- Tl2AgIrCl6 [P-3m1], fixed Cs2AgIrCl6 cell: GGA-PBEsol (remark: without LO-TO splitting) top optical phonon 317 cm-1
- Sc4Au3In [R-3m], under biaxial strain of -1% in the (10-10) plane: r²SCAN volume 19.9 Å³/atom
- LaAg [Pm-3m], fixed LaIn cell: HSE (remark: without LO-TO splitting) top optical phonon 79 cm-1
- LaRhH6 [R-3m]: HSE elastic Debye temperature 454.0 K
- CaSrF2 [C2/m]: PET-MAD-S 1.6 (machine-learned potential) highest zone-centre vibration of the computed cell 333.9 cm⁻¹
- GeTiO4 [Pmc2_1]: GGA-PBEsol (remark: without LO-TO splitting) top optical phonon 910 cm-1
- Hf2CrMn2Fe [C2/m]: GGA-PBEsol net moment 0.42 μB/atom
- Fr2LuAgBr6 [Fm-3m], -1.5% uniaxial strain parallel to [110]: r²SCAN energy relative to the unstrained cell 0.686 meV/atom, uniaxial stress, positive in tension -0.427 GPa
- Ca3BAsO3 [P6_3/mmc]: MACE-MPA-0+D3(BJ) (machine-learned potential) elastic constant C44 33.30 GPa, Poisson's ratio (Hill average) 0.228, longitudinal speed of sound in a polycrystal 6.398 km/s, transverse speed of sound in a polycrystal 3.799 km/s, elastic Debye temperature 494.7 K
- MgNbPt2 [P4/mmm]: HSEsol elastic constant C44 128.3 GPa, Poisson's ratio (Hill average) 0.260, longitudinal speed of sound in a polycrystal 4.900 km/s, transverse speed of sound in a polycrystal 2.790 km/s, elastic Debye temperature 371.1 K
- ZrIr2Zn [Fm-3m], on the lattice of ZrCu2Zn: GGA-PBEsol density of states within about 0.2 eV of the Fermi level 0.103 states/eV per atom, resistivity times mean free path, ρλ (mean over directions) 62.90 10⁻¹⁶ Ω m²
- Sc2S2Te [Immm]: GGA-PBEsol (remark: doubtful) static permittivity 22.1
- Li5HF4 [R-3m], under biaxial strain of +1% in the (0001) plane: r²SCAN lowest optical phonon at the zone centre (negative if imaginary) 112.2 cm⁻¹, mean electronic relative permittivity 2.229, long-wavelength refractive index (mean over directions) 1.493, birefringence (extraordinary less ordinary index) -0.041
- LaAgBi2 [P4/nmm]: N12 (remark: doubtful: it relaxed to a cell whose proportions differ from the given one's by over 8%) density of states within about 0.2 eV of the Fermi level 0.399 states/eV per atom, shear modulus (Hill average) 31.54 GPa, Young's modulus (Hill average) 80.45 GPa, elastic constant C11 99.44 GPa, elastic constant C12 46.34 GPa, elastic constant C13 44.33 GPa
- CaAuB [P-6m2]: HSE density of states within about 0.2 eV of the Fermi level 0.514 states/eV per atom
- CsRbHBr [R3m]: r2SCAN+D3(BJ)-ATM static permittivity 6.3
- SnPtTe4 [Imma]: PET-MAD-S 1.6 (machine-learned potential) lowest optical phonon at the zone centre (negative if imaginary) 45.35 cm⁻¹
- CaMg2S3 [Immm]: GGA-PBEsol transverse speed of sound in a polycrystal 4.150 km/s, elastic Debye temperature 512.2 K
- Na2H6PtO6 [P-3]: SCAN+rVV10 volume 8.5 Å³/atom; vs measured: volume = 9.33 Å³/atom (diffraction)
- Fe3Si [Fm-3m], -2.4% uniaxial strain along [001]: GGA-PBEsol volume 10.5 Å³/atom; vs measured: unstrained Fe3Si (Fm-3m): volume = 11.34 Å³/atom (diffraction)
- LaTiAs [P4/nmm]: GGA-PBEsol elastic constant C33 99.23 GPa, elastic constant C44 19.61 GPa, Drude plasma energy (mean over directions) 2.810 eV, Drude plasma energy (in the basal plane) 3.143 eV, Drude plasma energy (along c) 1.984 eV, resistivity times mean free path, ρλ (mean over directions) 20.50 10⁻¹⁶ Ω m²
- K2Pt3Se4 [Fmmm]: vdW-DF3-opt2 (remark: doubtful: it relaxed to a cell whose proportions differ from the given one's by over 8%) hole mass (harmonic mean over directions) 0.390 m_e
- Ga3AlSbAs3 [Amm2]: DD-r2SCANH calculated band gap 1.08 eV
- BaHgSn [P-6m2]: WC volume 32.0 Å³/atom; vs measured: BaHgSn (P63/mmc): volume = 33.17 Å³/atom (diffraction)